{"compound": "molybdenum diarsenide (MoAs2)", "space_group": "No. 12", "method": "HISS", "volume [Å³ per atom]": 16.3, "experiment": "MoAs2 (C2): volume 16.77 Å³/atom (diffraction)"}
{"compound": "Mg2GaGe", "space_group": "C2", "method": "DFT-HSE06", "volume [Å³ per atom]": 20.0}
{"compound": "FrRb2Ag3P2", "space_group": "R-3m", "method": "DFT-HSE06", "volume [Å³ per atom]": 30.6}
{"compound": "Sn3InO", "space_group": "Pm-3m", "method": "GAM", "volume [Å³ per atom]": 24.3}
{"compound": "CsCl-type ruthenium monoaluminide", "system": "(110)-plane biaxial strain: +1.5%", "method": "PET-MAD-S 1.6 (machine-learned potential)", "volume [Å³ per atom]": 13.5, "experiment": "unstrained RuAl (Pm-3m): volume 13.39 Å³/atom (diffraction)"}
{"compound": "NiCo2Ga3", "space_group": "No. 123", "method": "DFT-r2SCAN", "volume [Å³ per atom]": 11.7}
{"compound": "Na2Li2ZrO4", "space_group": "C2/m", "method": "DFT-PBEsol", "volume [Å³ per atom]": 12.0}
{"compound": "GaAlNP", "space_group": "No. 160", "system": "under an applied pressure of 4 GPa", "method": "TPSS", "volume [Å³ per atom]": 15.2}